At the HISS level, AuSn2Bi3 [Cc] shows an atomic volume of 36.4 Å^3/atom.

According to r2SCAN+D3(BJ), In3Ga3S3Te2Se [P31m, No. 157] has a calculated VBM–CBM gap of 0.70 eV.

At the r²SCAN level, Ge7C [Amm2] (+1.6% biaxial strain in the (001) plane, other dimensions held) shows a lowest optical phonon frequency at Γ (imaginary shown as negative) of 64.71 cm⁻¹.

According to GGA-PBEsol, CsK2YNb2O8 [P-3m1] (remark: doubtful) has a hole effective mass (harmonic mean over directions) of 3.802 mₑ.

At the MACE-MPA-0 (machine-learned potential) level, cesium niobate [P4mm, No. 99] (remark: without LO-TO splitting) shows a highest optical phonon frequency at Γ of 812 cm⁻¹.

According to HSE, BaCdCuAs2 (barium cadmium copper arsenide) [I-4m2, No. 119] (remark: without LO-TO splitting) has a highest optical phonon frequency at Γ of 179 cm⁻¹.

At the MACE-MPA-0+D3(BJ) (machine-learned potential) level, Ba4Hf3O10 (barium hafnium oxide) [I4/mmm, No. 139] shows a bulk elastic modulus of 141 GPa.

At the GGA-PBEsol level, the Ta-Rh-Fe compound TaRhFe [P6_3/mmc, No. 194] shows a lowest optical phonon frequency at Γ (imaginary shown as negative) of 99.46 cm⁻¹.

According to GGA-PBEsol, Sc2AlN3 [I4/mmm] (at 3 GPa) has an atomic volume of 10.2 Å^3/atom.

According to GGA-PBEsol, Cs2AuI (cesium gold iodide) [Fm-3m, No. 225] has a lowest optical phonon frequency at Γ (imaginary shown as negative) of 35.60 cm⁻¹, a mean electronic dielectric constant ε_∞ of 4.250, a n_avg (long-wavelength limit, mean over directions) of 2.062 and a Δn (n_e − n_o) of 0.000.

According to r²SCAN, ordered Mg0.5Zn0.5S [P-4m2, No. 115] (+2% equibiaxial strain in (001), other strain components zero) has an E_strain of 7.101 meV atom⁻¹ and an average in-plane stress (tensile positive) of 2.679 GPa.

According to PET-OMAD-S (machine-learned potential), Ti6AgSb2 (titanium silver antimonide) [P-62m, No. 189] (remark: without LO-TO splitting) has a highest optical phonon frequency at Γ of 272 cm⁻¹.

At the GGA-PBEsol level, orthorhombic chromium monoboride shows an a of 2.893 angstrom, a lattice parameter b of 7.773 angstrom, a lattice parameter c of 2.894 angstrom, a volumetric mass density of 6.410 g/cm3 and a mean nearest-neighbor separation of 1.953 angstrom. Experimentally, CrB (Cmcm) has a = 2.96, b = 7.81, c = 2.94 Å (diffraction, on the paper's own axes) and a density of 6.05 g/cm³ (orthorhombic (ξ), pycnometry).

At the LAK level, Cu2SnTe3 (copper tin telluride) [Imm2, No. 44] (biaxial ε_∥ = +1.6%, (001) plane) shows a DOS within ~0.2 eV of E_F of 0.080 states/eV per atom.

According to vdW-DF-cx, Ga2SbS [C2/m] has a DOS within ~0.4 eV of E_F of 0.394 states/eV per atom.

According to PET-OMat-S (machine-learned potential), TaNbSi2As2 [P4mm] (remark: without LO-TO splitting) has a highest optical phonon frequency at Γ of 396 cm⁻¹.

According to r²SCAN, NaGaGeO4 [I-4, No. 82] has a hole effective mass (harmonic mean over directions) of 2.663 mₑ.

According to r²SCAN, the Sr-Mg-Pb compound SrMg2Pb2 [I4/mmm, No. 139] has a bulk elastic modulus of 33 GPa.

At the GGA-PBEsol level, NbWTe4 (niobium tungsten telluride) [P2/m, No. 10] (remark: doubtful: it includes the strain energy of another functional's geometry) shows a heat of formation of -0.10 eV atom⁻¹.

At the PET-OMat-S (machine-learned potential) level, Cs2MgTiTe4 (cesium magnesium titanium telluride) [I-42m, No. 121] shows a heat of formation of -0.90 eV atom⁻¹.

According to HISS, LiHf2Ti [P4/mmm] has an atomic volume of 20.1 Å^3/atom.

At the B3LYP level, MgSnSiO5 [Cc, No. 9] shows a calculated minimum direct energy gap of 5.408 eV.

According to GGA-PBEsol, TiCoGe [P-62m] (-3.6% uniaxial strain along [11-20], other dimensions held) has a calculated VBM–CBM gap of 0.00 eV.

At the GGA-PBEsol level, Mn4Al4Si3Ge [I4mm, No. 107] shows an atomic volume of 13.8 Å^3/atom.